Crystal  Space group  experimental value  Theory  Volume per atom [Å^3/atom]
AgZnSb  C2/m  -  DFT-r2SCAN  22.6
Cu3Fe2(SeO3)6  P21/c  volume 13.24 Å³/atom (293 K, diffraction)  r2SCAN+U  13.5
TiPt<sub>2</sub>  Immm  -  DFT-r2SCAN  15.2
La3GdZr4O14  R-3m  -  DFT-r2SCAN  14.1
Na<sub>2</sub>MgMn<sub>2</sub>O<sub>6</sub>  C2/m  -  r2SCAN+U  10.8
LiCdInSe<sub>3</sub>  Cm  -  r2SCAN+rVV10  26.6
ZnMn<sub>2</sub>F<sub>6</sub>  Pnnm  -  r2SCAN+U  13.3
CsRb2MoF6  P21/c  -  r2SCAN+U  20.8